DFT results

* fergusonite YNbO4 (C2/c): HSE06 theoretical direct band gap 5.38 eV, theoretical band-gap energy (incl. SOC) 5.24 eV [experimental value: optical gap = 4.4 eV (luminescence excitation spectrum), band gap = 4.55 eV (monoclinic fergusonite, powder, UV-vis diffuse reflectance)]